Task: estimate the Stillinger-Weber (force field) result for ordered Cd$_{0.8}$Hg$_{0.2}$Te [#160] (remark: without LO-TO splitting).
Answer: highest zone-center phonon 203 cm⁻¹

Task: estimate the GGA-PBEsol result for Zn$_{4}$VN$_{4}$ [#215] (at 2.5 gigapascals).
Answer: lattice constant a 4.672 Å, density 5.999 g/cm³, mean distance to the nearest neighbour 1.986 Å, shortest distance from Zn to its first shell of neighbours 2.064 Å, longest distance from Zn to its first shell of neighbours 2.336 Å and change in volume -1.419 %

Task: estimate the DFT-LDA result for AlB7N8 [Cm] (at 4 GPa) (remark: doubtful).
Answer: hole mass (harmonic mean over directions) 1.083 m_e

Q: What does SevenNet-0 (machine-learned potential) give for Sn2Ge3Si7 [P3m1]?
A: The shear modulus (Hill average) is 26.66 GPa, the Young's modulus (Hill average) is 70.21 GPa, the elastic constant C11 is 98.30 GPa, the elastic constant C12 is 45.06 GPa, the elastic constant C13 is 41.94 GPa and the elastic constant C33 is 121.6 GPa.

Q: What does r2SCAN meta-GGA give for Al$_{6}$N$_{3}$P$_{2}$As [#156] (keeping the Ga$_{6}$N$_{3}$P$_{2}$As lattice)?
A: The mean distance to the nearest neighbour is 2.066 Å and the mean distance from the Al site to its first shell of neighbours is 2.133 Å.

Experimentally, TiO2 (tetragonal) has a density of 4.26 g/cm³ (colourless tetragonal form).
Task: estimate the GGA-PBE result for TiO$_{2}$ [#154].
Answer: density 2.193 g/cm³, mean distance to the nearest neighbour 1.822 Å, lattice constant a 5.756 Å, lattice constant c 6.324 Å and shortest distance from Ti to another atom 1.822 Å

Q: What does MS2 give for SnGe2SiO8 [C2/m] (+1% biaxial strain in the (001) plane)?
A: The calculated smallest direct gap is 2.019 eV.

Q: What does GGA-PBE give for NaLiClI [R3m] (at 2 GPa)?
A: The volume is 24 Å³ per atom.

Q: What does DFT-LDA give for ordered In$_{0.5}$Ga$_{0.5}$Sb [#156] (remark: without LO-TO splitting)?
A: The highest zone-center phonon is 210 cm⁻¹.

Task: estimate the GGA-PBE result for GeAs$_{2}$S$_{2}$Te$_{2}$ [#119].
Answer: volume 24 Å³ per atom

Q: What does r2SCAN meta-GGA give for Ti$_{2}$TaVS$_{8}$ [#35]?
A: The density of states within about 0.4 eV of the Fermi level is 0.377 states/eV per atom, the spin polarisation near the Fermi level is 62.81 % and the largest spin moment on one atom is 1.478 μB.

Task: estimate the DFT-LDA result for Co$_{3}$RhAl$_{4}$ [#229].
Answer: calculated band gap 0.0 eV

Task: estimate the GGA-PBEsol result for ordered GaP$_{0.4}$As$_{0.6}$ [#160].
Answer: electron effective mass 0.06 electron masses

Task: estimate the LAK result for Ba$_{2}$SbVO$_{6}$ [#123] (ferromagnetic order) (remark: doubtful: it includes the strain energy of another functional's geometry).
Answer: formation energy -2.6 eV per atom

Q: What does MACE-MPA-0 (machine-learned potential) give for MnSnNBi [#156] (remark: not the ground state; doubtful: it relaxed to a cell whose proportions differ from the given one's by over 8%)?
A: The shear modulus (Hill average) is 6.73 GPa, the Young's modulus (Hill average) is 19.09 GPa, the elastic constant C11 is 65.15 GPa, the elastic constant C12 is 29.75 GPa, the elastic constant C13 is 21.53 GPa and the elastic constant C33 is 74.25 GPa.

In the lab, C (diamond, Fd-3m) shows a smallest direct gap of 7.12 eV (single crystal, 133 K, reflectance).
Task: estimate the revPBE+D3(BJ) result for lonsdaleite (C).
Answer: calculated smallest direct gap 5.121 eV

Q: What does r2SCAN meta-GGA give for PtNi$_{3}$Si$_{4}$ [#6] ((001) biaxial strain, ε = -1%)?
A: The density of states within about 0.2 eV of the Fermi level is 0.258 states/eV per atom.

Task: estimate the GGA-PBE result for Fe$_{3}$Mn [#221] (remark: doubtful).
Answer: formation energy 0.1 eV per atom

Q: What does HSE06@PBE give for MgCd2S3 [P3m1]?
A: The calculated band gap is 2.4 eV.

Task: estimate the DFT-LDA result for IrNi$_{2}$Si$_{6}$ [#139] (at 4.5 gigapascals).
Answer: density of states within about 0.2 eV of the Fermi level 0.179 states/eV per atom

Task: estimate the HSE06@PBE result for GaBO$_{2}$S [#46] ([010]–[001] shear strain: +2.4%).
Answer: calculated band gap 2.7 eV

Task: estimate the r2SCAN+rVV10 result for GaB$_{2}$N$_{3}$ [#63] (keeping the AlB$_{2}$N$_{3}$ lattice).
Answer: mean distance to the nearest neighbour 1.493 Å and mean distance from the Ga site to its 3 nearest neighbours 1.785 Å

Task: estimate the GGA-PBEsol result for PtCu3Al8 [C222] (+0.75% biaxial strain in the (001) plane).
Answer: longest distance from Pt to its first shell of neighbours 2.606 Å and strain normal to the (001) plane -0.750 %

Task: estimate the GGA-PBE result for NiAl2 [Immm] (-0.8% biaxial strain in the (001) plane).
Answer: density of states within about 0.2 eV of the Fermi level 0.281 states/eV per atom, mean Fermi velocity 7.493 10⁵ m/s, energy relative to the unstrained cell 0.967 meV/atom and mean in-plane stress, positive in tension -1.121 GPa

Measurements on HfO2 (P21/c) find a band gap of 5.8 eV (monoclinic).
Q: What does PBE0@PBE give for baddeleyite-type HfO$_{2}$?
A: The calculated band gap is 6.6 eV.

Task: estimate the PBE0 result for ordered Cd$_{0.5}$Hg$_{0.5}$S$_{0.5}$Te$_{0.5}$ [#25] ((001) biaxial strain, ε = +2%).
Answer: calculated smallest direct gap 1.273 eV

Task: estimate the GGA-PBEsol result for TbAl$_{4}$ [#74].
Answer: magnetic moment 1.2 μB per atom

Task: estimate the GGA-PBEsol result for In2BSb3 [Imm2] (+1.2% uniaxial strain along [001]).
Answer: volume 28 Å³ per atom

Task: estimate the PBEsol+U result for Cs$_{4}$HgNi$_{3}$F$_{12}$ [#166].
Answer: magnetic moment 0.3 μB per atom

Q: What does HSE06 hybrid DFT give for CdB$_{2}$HfO$_{6}$ [#148] (at 6 gigapascals)?
A: The calculated smallest direct gap is 6.724 eV.

Experimentally, unstrained MnFe2Ge (hexagonal DO19, P63/mmc) has a saturation moment per atom of 1.255 μB (5 K, vibrating sample magnetometry).
Task: estimate the GGA-PBE result for MnFe2Ge [R-3m] (+3% biaxial strain in the (0001) plane) (remark: doubtful).
Answer: magnetic moment 0.0 μB per atom

Q: What does PBE+D3 give for ordered Na$_{0.5}$Li$_{0.5}$AuGe [#44] ((100) biaxial strain, ε = +0.8%)?
A: The density of states within about 0.2 eV of the Fermi level is 0.267 states/eV per atom.